First-principles data

Task: estimate the HSE12 result for MnCo (space group Pmma) (under an applied pressure of 2 GPa) (remark: without LO-TO splitting).
Answer: highest phonon wavenumber at q = 0 (without LO–TO splitting) 329 1/cm

Task: estimate the HSE06+D3(BJ) result for TeOH2 (space group Pca21).
Answer: theoretical electronic band gap 2.02 eV

Q: What does HSEsol give for RaAu2Cl6 (space group Immm)?
A: The atomic volume is 27.6 Å3/atom.

Task: estimate the DFT-PBEsol result for YScNb2O8 (space group P2) (remark: doubtful: the cell and its end members may not have kept one structure).
Answer: alloy formation enthalpy from the P2/c parent compounds ScNbO4 and YNbO4 25.52 meV/atom

Q: What does DFT-r2SCAN give for SrAgSi (space group P63/mmc)?
A: The theoretical electronic band gap is 0.00 eV.

Task: estimate the PET-MAD-S 1.6 (machine-learned potential) result for Zr4ZnAg3In4 (space group Imm2).
Answer: transverse acoustic velocity vT in polycrystalline form 2.315 km/s and elastic-constant Debye temperature TD 282.4 K

Task: estimate the BEEF-vdW result for RbHS (rubidium hydrogen sulfide) (space group Cmcm) (at 3 GPa, starting from the Ama2 structure).
Answer: enthalpy relative to the Cmcm phase 0.000 meV/atom

Q: What does DFT-r2SCAN give for Cu2InGaTe4 (space group I-42m) (ε_biax = +1% in the (001) plane)?
A: The theoretical minimum direct band gap is 0.229 eV.
Experiment gives Cu2InGaTe4 (alloy, I-42d) a band gap of 1.27 eV (film, optical absorption).

Q: What does DFT-PBEsol give for CsLiCu2Br4 (space group I222) (+1% axial strain in the [100] direction)?
A: The lowest zone-center optical phonon frequency (negative if imaginary) is 15.84 1/cm, the direction-averaged optical dielectric constant is 3.343 and the orientationally averaged refractive index in the long-wavelength limit is 1.829.

Task: estimate the PET-OMat-S (machine-learned potential) result for InB3PSb3 (space group Pmm2) (remark: without LO-TO splitting).
Answer: highest phonon wavenumber at q = 0 (without LO–TO splitting) 653 1/cm

Task: estimate the DFT-PBEsol result for PbCdSn2Se4 (space group P2/m) (+1.6% biaxial strain in the (001) plane) (remark: without LO-TO splitting).
Answer: highest phonon wavenumber at q = 0 (without LO–TO splitting) 149 1/cm

Q: What does DFT-PBEsol give for Cu2TlGaSe4 (space group I-42m)?
A: The GH is 23.02 GPa, the Hill-averaged Young's modulus is 61.54 GPa, the elastic stiffness constant C11 is 82.30 GPa, the elastic stiffness constant C12 is 52.84 GPa, the elastic stiffness constant C13 is 54.08 GPa and the elastic stiffness constant C33 is 79.35 GPa.

Task: estimate the DFT-HSE06 result for Lu2PdAg (space group P4/mmm).
Answer: E_f -0.69 eV per atom

Q: What does DFT-r2SCAN give for RbAlTe2 (space group C2/c)?
A: The direction-averaged optical dielectric constant is 4.428 and the orientationally averaged refractive index in the long-wavelength limit is 2.104.

Task: estimate the rev-vdW-DF2 result for ZrTa2Hf3 (space group P4/mmm).
Answer: atomic volume 20.7 Å3/atom

Task: estimate the DFT-r2SCAN result for CaMnCr4Se8 (space group F-43m).
Answer: atomic volume 23.0 Å3/atom

Q: What does PET-OMAD-S (machine-learned potential) give for Hf2TiRh9 (space group P-3m1)?
A: The E_f is -0.71 eV per atom.

Q: What does MACE-MPA-0+D3(BJ) (machine-learned potential) give for ZrS2 (zirconium(IV) sulfide) (space group R-3m) (ε_biax = -1.5% in the (0001) plane)?
A: The atomic volume is 22.2 Å3/atom.

Task: estimate the rVV10 result for La2YScO6 (space group R3).
Answer: theoretical electronic band gap 3.90 eV

Task: estimate the DFT-PBEsol result for HfTa2W3 (space group Amm2).
Answer: room-temperature resistivity 13.1 μΩ·cm

Task: estimate the PET-OMat-S (machine-learned potential) result for Ni3Sn2Pb (space group R32).
Answer: lowest zone-center optical phonon frequency (negative if imaginary) 69.25 1/cm

Task: estimate the HSE12s result for Be2Cd3STe4 (space group Imm2).
Answer: conduction-band effective mass 0.17 mₑ

Q: What does DFT-r2SCAN give for Hf2AlN (space group P63/mmc) (using the Ti2AlN cell parameters)?
A: The room-temperature resistivity is 14.2 μΩ·cm.

Q: What does DFT-r2SCAN give for In3GaTeSeS2 (space group Pm)?
A: The static dielectric constant ε0 is 16.1.